{"formula": "wurtzite AlAs", "sg": "P6₃mc", "case": "germanium on the arsenic site (Ge_As), 1-in-24 replacement", "xc": "r2SCAN meta-GGA", "computed largest energy gap near the Fermi level [eV]": 1.982, "computed energy gap between occupied and unoccupied states [eV]": 0.000, "experimental value": "undoped AlAs (F-43m): band gap 2.16 eV"}
{"formula": "HfSe₂", "case": "titanium on the hafnium site (Ti_Hf) in a sheet, 1-in-12 replacement", "xc": "HSE06 hybrid DFT", "computed largest energy gap near the Fermi level [eV]": 1.001, "computed energy gap between occupied and unoccupied states [eV]": 1.001}